Computed values

According to DFT-r2SCAN, LuInAl2O6 in R3 has a volume of 10 Å³/atom.
At the DFT-PBEsol level, W2GeSi3 in Amm2 shows a volume of 14 Å³/atom.
According to MACE-MPA-0 (machine-learned potential), Mg₆TeSe₅ in P31m has a volume of 28 Å³/atom.
At the DFT-PBEsol level, NbPdSi in Pnma shows a volume of 15 Å³/atom.
At the DFT-PBE level, ordered In₀.₅Ga₀.₅N in R3m shows a volume of 14 Å³/atom.
At the GFN1-xTB (tight binding) level, ordered Al₀.₂₅Ga₀.₇₅N in P1 shows a volume of 13 Å³/atom.
According to MACE-MPA-0 (machine-learned potential), Cs₂SnPbCl₆ in P4/mmm has a volume of 37 Å³/atom.
According to r²SCAN+rVV10, In₂GaN₃ in Cmc2₁ has a volume of 14 Å³/atom.
At the DFT-PBE level, chlorargyrite (AgCl) shows a volume of 22 Å³/atom. In the lab, it shows a volume of 21.33 Å³/atom (diffraction).
According to DFT-PBEsol, CsTlCl₃ in Fm3̄m has a volume of 34 Å³/atom.
At the DFT-PBE level, NbMoCo2Si2 in Pmn21 shows a volume of 13 Å³/atom.
According to DFT (LDA), LuFeNiB₂C in I4̄m2 has a volume of 10 Å³/atom.
At the DFT (LDA) level, FeTi2S4 in C2/m shows a volume of 14 Å³/atom.
According to DFT (LDA), CuPt-ordered GaP₀.₅As₀.₅ has a volume of 21 Å³/atom.
At the DFT-PBE level, Si₄Ge₃C in P3m1 shows a volume of 19 Å³/atom.
According to DFT (LDA), InGa4As5 in Imm2 has a volume of 23 Å³/atom.